DFT results

Task: estimate the HSE06 result for V<sub>4</sub>C<sub>2</sub>PS(11-20) [No. 187] (4.6 Å film).
Answer: computed electronic band gap 0.00 eV

Task: estimate the HSE06 result for the (110) surface of HfTi3Cu2 [P4mm] (8.4 Å film).
Answer: computed electronic band gap 0.00 eV

Q: What does LDA give for VInSe<sub>2</sub>(11-20) [No. 187] (4.9 Å film)?
A: The computed electronic band gap is 0.00 eV.

Q: What does LDA give for Cd<sub>2</sub>KRbAs<sub>2</sub> [No. 164]?
A: The computed electronic band gap is 0.00 eV.

Task: estimate the r2SCAN result for perovskite rubidium trifluoromanganate (remark: not the ground state).
Answer: computed electronic band gap 2.40 eV

Q: What does rev-vdW-DF2 give for a sheet of Hf3TaS2Se6 [P2/m] (1 layer)?
A: The computed electronic band gap is 0.00 eV.

Q: What does PBEsol give for a thin (101)-oriented layer of Ru<sub>2</sub>WTa<sub>3</sub> (about 9 Å thick ({310} on the underlying cubic axes), with Co for the outermost Ru)?
A: The computed electronic band gap is 0.00 eV.

Task: estimate the HSE06 result for chalcopyrite silver aluminum ditelluride.
Answer: computed electronic band gap 2.10 eV
Measurements on it find a band gap of 2.3 eV.

Q: What does HSE12s give for AgSbSe<sub>3</sub>(1 0 0) [No. 12] (13.6 Å film)?
A: The computed electronic band gap is 0.00 eV.

Q: What does evGW0@r2SCAN give for Rb2GeCl3Br [Fmm2]?
A: The computed electronic band gap is 2.63 eV.

Q: What does HISS give for Al<sub>2</sub>Fe<sub>3</sub>(0 1 0) [No. 43] (6.1 Å film)?
A: The computed electronic band gap is 0.00 eV.

Q: What does HSE06+D3 give for ZrHf<sub>3</sub>Se<sub>6</sub>Te<sub>2</sub> [No. 8]?
A: The computed electronic band gap is 0.47 eV.

Q: What does HSE06 give for a thin (001)-oriented layer of CsF<sub>2</sub> (about 11 Å thick)?
A: The computed electronic band gap is 0.00 eV.

Task: estimate the HSE06 result for Ti<sub>4</sub>EuBa<sub>3</sub>O<sub>10</sub> [No. 139].
Answer: computed electronic band gap 0.00 eV

Task: estimate the HSE06 result for the (11-20) surface of MgLaPdAg [R3m] (9.3 Å film).
Answer: computed electronic band gap 0.00 eV

Q: What does HSE06 give for Hg<sub>2</sub>CdS<sub>3</sub>(1 0 0) [No. 44] (10.4 Å film)?
A: The computed electronic band gap is 1.66 eV.

Task: estimate the HISS result for SnPbMgSe<sub>3</sub>(11-20) [No. 156] (10.3 Å film).
Answer: computed electronic band gap 1.27 eV

Q: What does HSE06 give for Ti<sub>2</sub>Hf<sub>3</sub>C<sub>2</sub>N<sub>3</sub>(0 1 0) [No. 44] (6.7 Å film)?
A: The computed electronic band gap is 0.00 eV.

Task: estimate the HSE06 result for Pb<sub>5</sub>S<sub>2</sub>SeTe<sub>2</sub>(0 1 0) [No. 12] (4.4 Å film).
Answer: computed electronic band gap 1.92 eV

Task: estimate the HSE06 result for the (10-10) surface of Fe3Al [P63/mmc] (8.8 Å film).
Answer: computed electronic band gap 0.00 eV
In experiments on bulk Fe3Al (Fm-3m), the band gap is 0 eV (metallic, no gap).

Task: estimate the HISS result for Zn<sub>2</sub>NiY<sub>3</sub> [No. 10].
Answer: computed electronic band gap 0.00 eV

Task: estimate the r2SCAN result for AlWTi<sub>2</sub> [No. 123].
Answer: computed electronic band gap 0.00 eV

Q: What does HSE06 give for ZnBaCl<sub>4</sub> [No. 60]?
A: The computed electronic band gap is 6.16 eV.

Task: estimate the HSE06 result for Pd<sub>4</sub>RuTi<sub>3</sub>(1 1 0) [No. 123] (11.2 Å film).
Answer: computed electronic band gap 0.00 eV

Task: estimate the LDA result for SC16 gallium monoarsenide(0 0 1) (6.9 Å film).
Answer: computed electronic band gap 1.24 eV
In the lab, bulk GaAs (zincblende, F-43m) shows a band gap of 1.43 eV.

Task: estimate the HSE06 result for TlRbI<sub>2</sub>(11-20) [No. 160] (9.8 Å film).
Answer: computed electronic band gap 3.77 eV

Q: What does HSE06 give for Al<sub>2</sub>AgCo(10-10) [No. 164] (9.8 Å film)?
A: The computed electronic band gap is 0.00 eV.

Q: What does HSE06 give for Sn<sub>2</sub>GaNiAg<sub>2</sub>La<sub>3</sub> [No. 38]?
A: The computed electronic band gap is 0.00 eV.

Task: estimate the PBEsol result for alpha-Rb2Te [Pnma].
Answer: computed electronic band gap 1.74 eV
As measured, Rb2Te (phase not stated) has a band gap of 3.3 eV.

Q: What does HSE06 give for In<sub>2</sub>Pd<sub>4</sub>La [No. 139]?
A: The computed electronic band gap is 0.00 eV.

Q: What does r2SCAN give for BaMg2Au [R3m]?
A: The computed electronic band gap is 0.00 eV.

Q: What does HSE06 give for RhScGe [No. 62]?
A: The computed electronic band gap is 0.00 eV.